First-principles data

- LiN2P (space group Pca2_1): r2SCAN V/N 9.3 Å^3/atom; vs measured: LiN2P (I-42d): volume = 9.31 Å³/atom (diffraction)
- Sr2GeO3 (space group P3): r2SCAN V/N 16.6 Å^3/atom